Relaxed structures from a DFT study of GaAs (F-43m) with B on 1.56% of the Ga sites (3.4×10²⁰ cm⁻³); periodic array of neutral dopants, at the undoped r2SCAN lattice

They can include metastable forms, forms that only their symmetry keeps from distorting, and reference structures, such as a clean host or a free molecule. Many lattices were held, and may come from another functional.

A doped cell (64 As, 1 B and 63 Ga atoms), relaxed in r2SCAN on the undoped crystal's lattice:
128
Lattice="0 11.336 11.336 11.336 0 11.336 11.336 11.336 0" pbc="T T T"
B 0 0 0
Ga 5.668 5.668 0.004
As 1.258 1.258 1.258
As 10.078 10.078 1.258
As 4.224 4.224 1.408
As 7.112 7.112 1.408
Ga 5.66 2.834 2.834
Ga 2.834 5.66 2.834
Ga 8.502 5.676 2.834
Ga 5.676 8.502 2.834
As 4.224 1.408 4.224
As 1.408 4.224 4.224
As 9.928 7.112 4.224
As 7.112 9.928 4.224
As 7.085 4.251 4.251
As 4.251 7.085 4.251
As 12.753 9.919 4.253
As 9.919 12.753 4.253
Ga 5.668 0.004 5.668
Ga 2.834 2.834 5.66
Ga 8.502 2.834 5.676
Ga 0.004 5.668 5.668
Ga 5.668 5.668 5.668
Ga 11.332 5.668 5.668
Ga 2.834 8.502 5.676
Ga 8.502 8.502 5.66
Ga 14.171 8.501 5.669
Ga 5.668 11.332 5.668
Ga 11.336 11.336 5.67
Ga 8.501 14.171 5.669
As 7.112 1.408 7.112
As 9.928 4.224 7.112
As 4.251 4.251 7.085
As 1.408 7.112 7.112
As 7.085 7.085 7.085
As 12.751 7.085 7.085
As 4.224 9.928 7.112
As 9.917 9.917 7.084
As 15.587 9.921 7.085
As 7.085 12.751 7.085
As 12.754 12.754 7.084
As 9.921 15.587 7.085
Ga 5.676 2.834 8.502
Ga 2.834 5.676 8.502
Ga 8.502 5.66 8.502
Ga 14.171 5.669 8.501
Ga 5.66 8.502 8.502
Ga 11.335 8.503 8.503
Ga 17.003 8.501 8.501
Ga 8.503 11.335 8.503
Ga 14.169 11.337 8.503
Ga 5.669 14.171 8.501
Ga 11.337 14.169 8.503
Ga 8.501 17.003 8.501
As 7.112 4.224 9.928
As 12.753 4.253 9.919
As 4.224 7.112 9.928
As 9.917 7.084 9.917
As 15.587 7.085 9.921
As 7.084 9.917 9.917
As 12.753 9.919 9.919
As 18.419 9.919 9.919
As 4.253 12.753 9.919
As 9.919 12.753 9.919
As 15.588 12.754 9.917
As 7.085 15.587 9.921
As 12.754 15.588 9.917
As 9.919 18.419 9.919
As 10.078 1.258 10.078
As 1.258 10.078 10.078
Ga 5.668 5.668 11.332
Ga 11.336 5.67 11.336
Ga 8.503 8.503 11.335
Ga 14.169 8.503 11.337
Ga 5.67 11.336 11.336
Ga 11.336 11.336 11.336
Ga 17.002 11.336 11.336
Ga 19.891 14.117 11.345
Ga 8.503 14.169 11.337
Ga 14.169 14.169 11.335
Ga 11.336 17.002 11.336
Ga 14.117 19.891 11.345
As 9.919 4.253 12.753
As 7.085 7.085 12.751
As 12.754 7.084 12.754
As 4.253 9.919 12.753
As 9.919 9.919 12.753
As 15.588 9.917 12.754
As 7.084 12.754 12.754
As 12.753 12.753 12.753
As 18.419 12.753 12.753
As 9.917 15.588 12.754
As 15.587 15.587 12.751
As 12.753 18.419 12.753
Ga 19.891 11.345 14.117
Ga 22.663 14.117 14.117
Ga 11.345 19.891 14.117
Ga 14.117 22.663 14.117
Ga 8.501 5.669 14.171
Ga 5.669 8.501 14.171
Ga 11.337 8.503 14.169
Ga 8.503 11.337 14.169
Ga 14.169 11.335 14.169
Ga 11.335 14.169 14.169
Ga 17.003 14.171 14.171
Ga 14.171 17.003 14.171
As 9.921 7.085 15.587
As 7.085 9.921 15.587
As 12.754 9.917 15.588
As 9.917 12.754 15.588
As 15.587 12.751 15.587
As 12.751 15.587 15.587
As 18.421 15.587 15.587
As 15.587 18.421 15.587
Ga 8.501 8.501 17.003
Ga 11.336 11.336 17.002
Ga 14.171 14.171 17.003
Ga 17.004 17.004 17.004
As 9.919 9.919 18.419
As 12.753 12.753 18.419
As 15.587 15.587 18.421
As 18.421 18.421 18.421
Ga 14.117 11.345 19.891
Ga 11.345 14.117 19.891
Ga 22.663 19.891 19.891
Ga 19.891 22.663 19.891
Ga 14.117 14.117 22.663
Ga 19.891 19.891 22.663
